Al4AsS3 (space group I4/mmm, No. 139) (uniaxial strain ∥ [001]: +2.4%) was studied in DFT-HSE06, where its DOS within ~0.2 eV of EF equals 0.290 states/eV per atom, its strain energy per atom equals 3.626 meV atom⁻¹ and its tension-positive uniaxial stress equals 2.421 GPa.
BaZnTe2O7 (space group Ama2) was studied in DFT-HSE06, where its calculated smallest direct gap equals 3.746 eV.
V2Al5Zn (space group Cmmm, No. 65) was studied in DFT-r2SCAN, where its average volume per atom equals 14 Å3/atom.
Within DFT-HSE06, Sc3In3GaN7 (space group R3m, No. 160) (biaxially strained by +0.5% in the (0001) plane) is found to have a calculated smallest direct gap of 2.055 eV.
ordered RuGa0.5Al0.5 (space group P4/mmm, No. 123) was studied in DFT-PBEsol, where its bulk elastic modulus equals 225 GPa.
ZrSi2 (space group Cmmm, No. 65) was studied in DFT-PBEsol, where its calculated bandgap equals 0.0 eV. Experimentally, ZrSi2 (Cmcm) has a band gap of 0 eV (metallic, no gap).
TaIr2Cu (space group I4/mmm, No. 139) (biaxially strained by +1.6% in the (001) plane) was studied in OFR2, where its average volume per atom equals 14 Å3/atom.
Within DFT-PBEsol, TiVCo2P2 (space group P-4m2) is found to have a lowest zone-center optical phonon frequency (negative if imaginary) of 193.1 cm⁻¹.
Within PET-OMAD-S (machine-learned potential), CaPbSn2Te4 (space group P2/m, No. 10) (remark: without LO-TO splitting) is found to have a highest Γ-point phonon frequency of 167 cm⁻¹.
Within DFT-r2SCAN, Ga2S3 (space group Fddd) (remark: without LO-TO splitting) is found to have a highest Γ-point phonon frequency of 357 cm⁻¹. Measurements on Ga2S3 (Cc) find a highest zone-centre phonon of 411 cm⁻¹ (powder, infrared spectroscopy).
Pt2TeSSe2 (space group C2/m, No. 12) was studied in PET-OMAD-S (machine-learned potential) (remark: doubtful: it includes the strain energy of another functional's geometry), where its formation enthalpy equals -0.4 eV atom⁻¹.
Within r2SCAN+D3(BJ)+SOC, ScHfP2 (space group C2/m, No. 12) is found to have a calculated bandgap of 0.0 eV.